Computed values

| crystal | space group | system | observed | functional | remark | result |
|---|---|---|---|---|---|---|
| fluorite CdF2 | Fm-3m | -2% biaxial strain in the (111) plane | unstrained CdF2 (Fm-3m): volume 13.03 Å³/atom (diffraction) | PBE | - | cell volume per atom 13.7 Å³ per atom |
| CoCrO$_{4}$ | #63 | - | - | PBE | - | electronic density of states near the Fermi level (within about 0.4 eV) 0.464 states/eV per atom; spin polarization near E$_{F}$ 30.96 %; maximum atom-resolved spin moment 0.337 Bohr magnetons |
| V$_{2}$GeO$_{4}$F$_{2}$ | #62 | biaxially strained by +2% in the (100) plane | - | HSE06 | - | calculated energy band gap 3.13 eV |
| ZrZn2 | Fd-3m | on the lattice of TaZn2 | - | MACE-MPA-0 (machine-learned potential) | without LO-TO splitting | top zone-centre optical mode 322 cm-1 |